Simulation summary

VNb3N4 (space group R-3m), pressure: 8 GPa by PET-MAD-S 1.6 (machine-learned potential) -> volume 10.0 Å³ per atom
ordered InTe0.5S0.5 (space group Fmmm) by DFT (PBEsol) -> volume 28.1 Å³ per atom
InGaAl2N4 (space group P-42m) by rVV10 -> volume 12.3 Å³ per atom
ScInS2Te (space group Imm2) by DFT (PBEsol) -> volume 30.7 Å³ per atom
CaZnSeTe (space group R3m) by DFT (PBEsol) -> volume 24.4 Å³ per atom
ordered GaP0.5Sb0.5 (space group P3m1) by r2SCAN meta-GGA -> volume 24.4 Å³ per atom
GaAs (space group P6_3/mmc) by DFT (PBE) -> volume 19.9 Å³ per atom; vs measured: GaAs (F-43m): volume = 22.59 Å³/atom (diffraction)
A15 Mo3Ga (space group Pm-3n), at 4.5 GPa by DFT-LDA -> volume 14.4 Å³ per atom; vs measured: Mo3Ga (Pm-3n) at ambient pressure: volume = 15.05 Å³/atom (35 K, diffraction)
InCl3 (space group R-3c) by PET-OMat-S (machine-learned potential) -> volume 26.1 Å³ per atom
rhombohedral Bi (space group R-3m), at 4.5 GPa by DFT (PBE) -> volume 33.0 Å³ per atom; vs measured: Bi (R-3m) at ambient pressure: volume = 35.38 Å³/atom (diffraction)
CeAgCuGe2 (space group I-4m2), +0.5% biaxial strain in the (001) plane by DFT (PBE) -> volume 19.4 Å³ per atom
ordered Hg0.25Zn0.75Se0.5Te0.5 (space group Pmm2), uniaxially strained by +1% along [100] by PET-MAD-S 1.6+D3(BJ) (machine-learned potential) -> volume 26.8 Å³ per atom
zinc-blende ZnS (space group F-43m) by DFT (PBEsol) -> volume 19.3 Å³ per atom; vs measured: volume = 20.51 Å³/atom (diffraction)
NiPS3 (space group C2/m), -0.75% biaxial strain in the (001) plane by rVV10 -> volume 18.7 Å³ per atom
Fe3NiN (space group Pm-3m) by DFT (PBEsol) -> volume 10.2 Å³ per atom
BiInTa2Se8 (space group P2), pressure: 2 GPa by MACE-MPA-0+D3(BJ) (machine-learned potential) -> volume 23.5 Å³ per atom
Li2PdAl (space group F-43m) by optB88-vdW -> volume 14.1 Å³ per atom; vs measured: volume = 13.72 Å³/atom (diffraction)
MnCoNi6 (space group P4/mmm), uniaxially strained by -3% along [001] by DFT (PBE) -> volume 11.1 Å³ per atom
AgIn2 (space group R3m) by PET-MAD-S 1.6 (machine-learned potential) -> volume 22.7 Å³ per atom; vs measured: AgIn2 (I4/mcm): volume = 22.17 Å³/atom (diffraction)
beta-tridymite SiO2 (space group P63/mmc), -1% biaxial strain in the (0001) plane by CHGNet 0.3.0 (machine-learned potential) -> volume 17.1 Å³ per atom; vs measured: unstrained SiO2 (P63/mmc): volume = 15.23 Å³/atom (diffraction)
Ba2CaTeO6 (space group I4/m) by DFT (PBE) -> volume 15.3 Å³ per atom
Al3PAs2 (space group Cmc21) by PET-OMat-S (machine-learned potential) -> volume 22.6 Å³ per atom
YScAl2N4 (space group Cmmm) by DFT (PBE) -> volume 11.2 Å³ per atom
rammelsbergite (NiAs2), biaxial ε∥ = -0.8%, (001) plane by DFT (PBEsol) -> volume 15.9 Å³ per atom; vs measured: unstrained NiAs2 (Pnnm): volume = 16.29 Å³/atom (diffraction)